| Formula | Space group | Case | Theory | Remark | Result | experiment |
|---|---|---|---|---|---|---|
| aminoborane Me2N–B(Me)OCH2CF3 at T = 250 °C | - | - | B3LYP-D3(BJ) saddle energies with OrbMol vibrations in transition-state theory | - | log10 of the selectivity toward oxide 4.04 | - |
| Li₂Rb₂SiO₄ | #2 | native O interstitial | r2SCAN | - | binding energy Eb of one inserted O atom -0.44 eV; excess volume of the cell with one added O atom over the pristine cell 1.9 Å^3; Δμ_tot of the cell upon incorporation of a single O atom 0.00 Bohr magnetons | - |
| MoAlB | Cmcm | (110) surface | PBE | perhaps lowered by a distortion | surface energy 0.91 J/m² | - |
| CdBrCl | #156 | - | r²SCAN+rVV10 | - | ΔEf -1.23 eV/atom | - |
| AuOF | #15 | - | HSE06 | - | computed bandgap 2.60 eV | - |
| Ce center in the {Lu₆Y₆}[Al₄Mg₂Sc₂](Al₅Ga₅Si₂)O₄₈ lattice | - | - | PBEsol | - | unit-cell parameter of the host 12.073 angstrom | - |
| BaCuScTe3 | Cmcm | - | r²SCAN+rVV10 | - | minimum site-exchange energy of two unlike atoms 1.87 eV | - |
| B₆P | #166 | - | r²SCAN+rVV10 | - | bulk elastic modulus 209 GPa | bulk modulus 192 GPa (rhombohedral, alpha-boron related, powder, 300 K, synchrotron X-ray diffraction in diamond anvil cell) |